r2SCAN+rVV10 with HSE06 band edges predicts that Al substituting for Mg (Al(Mg)) in ordered Mg0.5Cd0.5Te (space group Cm) (2a site (0, 0, 0), most favorable growth conditions for the defect) has a formation energy with the Fermi level at midgap of 0.02 eV. r2SCAN with HSE06 band edges predicts that an O self-interstitial (O(i)) in Cd2BeO3 (space group Cmc2_1) has a (0/1+) level relative to the valence band maximum of 0.78 eV and a (0/1+) level's depth below the conduction band minimum of 1.36 eV. DFT (r2SCAN) gives the (010) surface of Y7In3N2 (space group Cmmm) (ending in Y over In) a workfunction of 3.20 eV. DFT (r2SCAN) gives the Ag4Cu3F10 (102) surface (space group I4/mmm) (CuF2 termination above AgF, AgF, CuF2 and AgF) a m_loc of the uppermost Cu sites of 0.59 Bohr magnetons. r2SCAN with HSE06 band edges predicts that Ni on Ga's site in AgCd2GaS4 (space group I-42m) (remark: further charges may be stable) has a luminescence band width at 300 K for capture of a hole by the defect with charge -1 of 0.28 eV. hybrid DFT (HSE06) gives the (001) surface of HfZrO4 (space group I41/a) (ending in 2 O over HfZr, from the bulk band edges) a conduction band minimum below the vacuum level of 3.01 eV. r2SCAN with HSE06 band edges predicts that W substituting for Ta (W(Ta)) in thoreaulite (SnTa2O6) has a number of unpaired spins in charge state +1 of 0.00, a number of unpaired spins in charge state 0 of 1 and a number of unpaired spins in charge state -1 of 2. r2SCAN+rVV10 gives the NbIrS4 (013) surface (space group Pmn2_1) (S termination above S (out of IrS2), half a plane of S, Nb (out of Nb2S), S, IrS, NbS and S, from the bulk band edges) a conduction band minimum below the vacuum level of 5.66 eV. DFT (r2SCAN) predicts that a neutral Ir vacancy (V(Ir)) in Lu6IrO12 (space group R-3) (under iridium-rich conditions) has an energy of formation of 9.10 eV. DFT (r2SCAN) predicts that a random alloy of Al3SbC3 (space group R-3m) (remark: The cell didn't keep the structure that is given, since its atoms moved up to 1.8 Å from their sites and it was strained by 5%, so its values are those of a distorted form) has a mean bond length dav(Al–C) of 2.11 angstrom and a mean bond length dav(Sb–C) of 2.48 angstrom. r2SCAN+rVV10 with HSE06 band edges predicts that a K vacancy (V(K)) in cubic antiperovskite K3OI (remark: further charges may be stable) has an emission linewidth at 300 K for electron capture by the 0 charge state of 0.42 eV. hybrid DFT (HSE06) gives RbPCl4 (space group C2/m) a calculated monolayer bandgap Eg of 4.49 eV. hybrid DFT (HSE06) gives the Ba2InRuO6 (0001) surface (space group P-3m1) (half a plane of In termination above 3 O, from the bulk band edges) a conduction band minimum below the vacuum level of 2.91 eV. r2SCAN+rVV10 gives a substitutionally disordered alloy of W0.381Mo0.619S2 (space group P6_3/mmc) a volume per atom of 18.1 Å³/atom. hybrid DFT (HSE06) gives the (011) surface of Co3(BO3)2 (space group Pnnm) (ending in O over CoO, from the bulk band edges) an E_vac − E_VBM of 6.67 eV. r2SCAN with HSE06 band edges predicts that an O vacancy (V(O)) in Ca4Nb2O9 (space group P2_1/c) (4e site at (0.48, 0.21, 0.22), most favorable growth conditions for the defect) (remark: further charges may be stable) has a defect formation energy of the +2 charge state for EF at the valence band edge of -6.01 eV, a defect formation energy of the +1 charge state for EF at the valence band edge of -2.20 eV and a defect formation energy of the 0 charge state for EF at the valence band edge of 2.06 eV. hybrid DFT (HSE06) gives Sn on Ga's site next to a vacancy of O in InGaZnO4 (space group P2/m) (an ordered alloy) a (1+/3+) level relative to the valence band maximum of 1.10 eV and a (1+/3+) level's depth below the conduction band minimum of 1.88 eV. r2SCAN with HSE06 band edges predicts that Se substituting for P (Se(P)) in Ag3P11 (space group Cm) (Wyckoff position 2a (0.81, 0, 0.04)) has a zero-phonon line for hole capture in charge state 0 of 0.91 eV, a Franck–Condon relaxation energy on hole trapping by the 0 charge state of 0.47 eV, a mean energy of the phonons coupled to hole capture by a centre of charge 0 of 20 meV, a Huang–Rhys factor S (lower bound, hole capture, q = 0) of 23.1, a ΔEb (classical, nonradiative hole capture, q = 0) of 0.11 eV and an Eem (radiative h⁺ capture, initial charge 0) of 0.45 eV. r2SCAN+U gives the Bi2NiMnO6 (111) surface (space group C2/c) (O (out of Bi2O2) termination above Bi2O (out of Bi2O2) and O) an unoccupied surface-state position below the conduction band edge of 0.19 eV and a tensile surface stress τ averaged over in-plane directions of 1.4 N/m. r2SCAN with HSE06 band edges predicts that Li substituting for Sr (Li(Sr)) in ordered Sr0.2Ca0.8O (space group C2/m) (remark: further charges may be stable) has an emission linewidth at 300 K for electron capture by the 0 charge state of 0.59 eV. DFT (r2SCAN) predicts that the (100) surface of PrOsPO (space group P4/nmm) (ending in PrOsPO over PrOsPO) has a workfunction of 3.94 eV. r2SCAN+rVV10 predicts that the In5As3S3 (010) surface (space group Pmm2) (InAs termination above InAs and InS, from the bulk band edges) has a conduction band minimum below the vacuum level of 4.32 eV. DFT (r2SCAN) predicts that Ta and Ti on each other's sites in Ti3TaC4 (space group Cmmm) (charge: 0) has a swap energy ΔE_swap for two nearby atoms of -0.03 eV. r2SCAN with HSE06 band edges gives Tb on Na's site in Na14Cd2O9 (space group P-3) (site 6g at 0.04 0.36 0.09, in the growth that favours it most) (remark: further charges may be stable) a formation energy with the Fermi level at midgap of 0.73 eV. DFT (r2SCAN) gives YCuS2 (space group Pnma) a ΔHf of -1.60 eV per atom. DFT (r2SCAN) gives the CuScZrS4 (001) surface (space group Imma) (Cu termination above Sc2S4 and, on the other side, Zr2S4 termination above Cu) a mean surface excess energy per unit area of 0.65 J m⁻² and a tensile surface stress averaged over both faces and all in-plane directions of 0.0 N/m. DFT (r2SCAN) gives CaCu5-type EuCu5 a magnetic moment per atom of 1.21 μB per atom. Measurements on EuCu5 (P6/mmm) find a saturation moment per atom of 1.167 μB (single crystal, 2 K, saturation magnetisation). r2SCAN+rVV10 with HSE06 band edges predicts that Li vacancy in LiTlS (space group P4/nmm) has a (1-/0) level relative to the valence band maximum of 0.01 eV and a (1-/0) level's depth below the conduction band minimum of 1.50 eV. DFT (r2SCAN) predicts that the (111) surface of CaIn (space group Pm-3m) (ending in half a plane of In over Ca) has a workfunction of 3.44 eV. hybrid DFT (HSE06) gives a Be-on-Sn antisite defect (Be(Sn)) in Ag2BeSnS4 (space group I-4) (remark: further charges may be stable) a (1-/0) level relative to the valence band maximum of 0.47 eV, a (1-/0) level's depth below the conduction band minimum of 1.61 eV, a (2-/1-) level relative to the valence band maximum of 0.81 eV and a (2-/1-) level's depth below the conduction band minimum of 1.27 eV. DFT (r2SCAN) gives the antiperovskite Mn3CuN (100) surface (MnCu termination above Mn2N and, on the other side, Mn2N termination above MnCu) a mean surface excess energy per unit area of 1.56 J m⁻² and a tensile surface stress averaged over both faces and all in-plane directions of 0.8 N/m. DFT (r2SCAN) predicts that the skutterudite RhAs3 (211) surface (half a plane of Rh termination above As) has a workfunction of 4.66 eV.